Simulation summary

Si2VZr [Pmn21] by LDA => crystal density 5.561 g/cm³, average distance from each atom to its closest neighbor 2.479 angstrom, a 3.666 angstrom, unit cell dimension b 6.420 angstrom, c-axis lattice parameter 5.033 angstrom, average of the 7 shortest interatomic distances from the Zr site 2.728 angstrom
Co [Fm-3m] by PBEsol => net magnetization 1.61 μB/atom; vs experimental value: saturation moment per atom = 1.7 μB (fcc, bulk phase value)
C5Ti3VW [R3m] by GFN1-xTB (tight binding) => minimum optical phonon frequency ω_min at the Γ point (imaginary modes negative) 102.5 cm⁻¹
B4GaN5 [R3m] by PET-MAD-S 1.6 (machine-learned potential) => formation energy -0.94 eV atom⁻¹
FeMn2Ni [P2/m], (001)-plane biaxial strain: -1.6% by PBE (remark: doubtful) => a 4.298 angstrom, unit cell dimension b 2.485 angstrom, c-axis lattice parameter 4.387 angstrom, crystal density 8.447 g/cm³, average distance from each atom to its closest neighbor 2.482 angstrom, shortest Ni–neighbor distance in the first coordination shell 2.482 angstrom
BaK2Si4 [Ima2], uniaxial strain ∥ [010]: +2.4% by r2SCAN+D3(BJ) => theoretical minimum direct band gap 1.544 eV
Cu2FeSb2W [P4mm], uniaxial strain ∥ [110]: +3% by PBEsol => a 3.671 angstrom, c-axis lattice parameter 7.178 angstrom, crystal density 10.48 g/cm³, average distance from each atom to its closest neighbor 2.561 angstrom, shortest Cu–neighbor distance in the first coordination shell 2.493 angstrom, maximum first-shell Cu–neighbour separation r_max 2.632 angstrom
Sn2GePb [P-4m2] by PET-MAD-S 1.6 (machine-learned potential) (remark: without LO-TO splitting) => maximum zone-center phonon frequency (no LO-TO splitting) 210 cm⁻¹
monoclinic ZrO2 [P21/c], -0.75% biaxial strain in the (001) plane by PBE => average volume per atom 11.9 Å^3/atom; vs experimental value: unstrained ZrO2 (P21/c): volume = 11.73 Å³/atom (298 K, diffraction)
AuGaLi2 [F-43m] by PBEsol+D3(BJ) => average volume per atom 13.9 Å^3/atom; vs experimental value: volume = 14.81 Å³/atom (diffraction)
AlCrRu2 [Fm-3m], with the lattice vectors of CrFe2Al by LDA => near-Fermi-level density of states (DOS, window half-width ≈ 0.2 eV) 0.644 states/eV per atom, Fermi-surface average of vF 2.802 10⁵ m/s, spin polarization near EF 37.87 %, highest spin moment of any atom 0.495 Bohr magnetons
CdZn5O6 [P3m1] by PBE0 => theoretical E_gap 2.35 eV
YSc2InN4 [Pmm2], +1.6% biaxial strain in the (001) plane by SevenNet-0 (machine-learned potential) => E(ε) − E(0) 6.922 meV per atom, average in-plane stress (tensile positive) 5.402 GPa
GeO4Si [Cm], Cm atomic arrangement with 25% mixed pairs by HSE06 (remark: doubtful: it includes the strain energy of another functional's geometry) => total energy with respect to the Cm configuration with 75% unlike-atom pairs 0.557 meV per atom
Ta2TiSi6 [C222] by optB86b-vdW => near-Fermi-level density of states (DOS, window half-width ≈ 0.2 eV) 0.245 states/eV per atom
B7N8Sb [Cm], uniaxial strain ∥ [010]: -1.5% by PBE+D3(BJ) (remark: doubtful: the k-mesh, or the interpolation on it, may be too coarse) => near-Fermi-level density of states (DOS, window half-width ≈ 0.4 eV) 0.040 states/eV per atom, E(ε) − E(0) 5.561 meV per atom, longitudinal stress in uniaxial tension (+) or compression (−) -10.36 GPa
CuAu-ordered Ga2AsP [P-4m2] by PW91 => theoretical E_gap 0.77 eV; vs experimental value: Ga2AsP (alloy, F-43m): band gap = 2.0 eV (300 K)
BaMg2P2 [P-3m1], (10-10)-plane biaxial strain: +2.4% by AM05 => average volume per atom 25.8 Å^3/atom
α-AlNaO2 [R-3m], +1% [1-100] uniaxial strain, lateral dimensions fixed by PBE (remark: doubtful) => directional harmonic mean hole mass ⟨1/mh*⟩⁻¹ 2.327 m₀
Ta2O5 [I4/mmm] by PBE (remark: doubtful: it includes the strain energy of another functional's geometry) => formation energy -2.71 eV atom⁻¹; vs experimental value: Ta2O5 (phase not stated): formation enthalpy = -486 kcal/mol, or -3.011 eV/atom (298 K)
alpha-F2Pb [Pnma], (010)-plane biaxial strain: -0.5% by PBE => average electron effective mass 0.83 m₀
BiFe2LaO6 [R32], 5 GPa by RPBE => near-Fermi-level density of states (DOS, window half-width ≈ 0.2 eV) 0.489 states/eV per atom, spin polarization near EF -64.83 %, highest spin moment of any atom 2.711 Bohr magnetons
As2Pd2Sr [I4/mmm] by PBE => average volume per atom 20.5 Å^3/atom
MoS2Se2W [P-6m2] by PET-OMat-S (machine-learned potential) (remark: doubtful: it includes the strain energy of another functional's geometry) => formation energy -0.71 eV atom⁻¹
AlInO2 [R-3m] by CHGNet 0.3.0 (machine-learned potential) => average volume per atom 12.3 Å^3/atom
A15 GeNb3 by PET-OMat-S (machine-learned potential) => longitudinal sound velocity vl (polycrystalline) 5.383 km/s, transverse acoustic velocity vT in polycrystalline form 2.727 km/s, Debye characteristic temperature from elastic data 352.0 K; vs experimental value: longitudinal speed of sound = 5.78 km/s (300 K), transverse speed of sound = 2.9 km/s (300 K), Debye temperature = 302 K (calorimetric, low-temperature specific heat)
WC-type NNb, uniaxial strain ∥ [1-100]: +1% by PET-MAD-S 1.6 (machine-learned potential) => average volume per atom 11.0 Å^3/atom; vs experimental value: unstrained NNb (P-6m2): volume = 10.44 Å³/atom (diffraction)
SnCuO2, sheet, -1.2% uniaxial strain in its plane, at right angles to a shortest lattice vector by revPBE+D3(BJ)+U (remark: doubtful) => work function Φ 5.06 eV
Cd4SnSe4Te [R3m] by PBE => near-Fermi-level density of states (DOS, window half-width ≈ 0.2 eV) 0.143 states/eV per atom
kesterite Cu2Se4SnZn, +2% [110] uniaxial strain, lateral dimensions fixed by PBEsol => theoretical E_gap 0.00 eV; vs experimental value: unstrained Cu2Se4SnZn (tetragonal, I-4): band gap = 1.0 eV
BaLaO6Sn2 [R32], 3 GPa by PBE => a 5.964 angstrom, c-axis lattice parameter 14.41 angstrom, crystal density 6.839 g/cm³, average distance from each atom to its closest neighbor 2.221 angstrom, shortest Ba–neighbor distance in the first coordination shell 2.655 angstrom, maximum first-shell Ba–neighbour separation r_max 2.655 angstrom
Cu3PBi [Pmm2] by SCAN => near-Fermi-level density of states (DOS, window half-width ≈ 0.2 eV) 0.357 states/eV per atom